First-principles data

IrTi [Cmmm], -0.75% biaxial strain in the (001) plane
functional: MACE-MPA-0 (machine-learned potential)
cell volume per atom: 14.8 A^3/atom
measured: unstrained IrTi (P4/mmm): volume 14.74 Å³/atom (diffraction)

Ag2BSe4Tl [I-4]
functional: DFT (LDA)
cell volume per atom: 22.9 A^3/atom

CaCdSe2 [R-3m]
functional: PET-OMat-S+D3(BJ) (machine-learned potential)
cell volume per atom: 24.1 A^3/atom

CaOPSc [Pmma]
functional: DFT (PBEsol)
cell volume per atom: 19.2 A^3/atom

Cl7RbSc2 [Cmmm]
functional: r2SCAN+D3(BJ)-ATM
cell volume per atom: 26.1 A^3/atom

CMgN2 [P63/mmc]
functional: PET-OMAD-S (machine-learned potential)
cell volume per atom: 10.8 A^3/atom

BaMg2Si2 [I4/mmm]
functional: vdW-DF
cell volume per atom: 25.0 A^3/atom
measured: volume 23.98 Å³/atom (diffraction)

L21 InPd2Ti
functional: DFT (r2SCAN)
cell volume per atom: 16.4 A^3/atom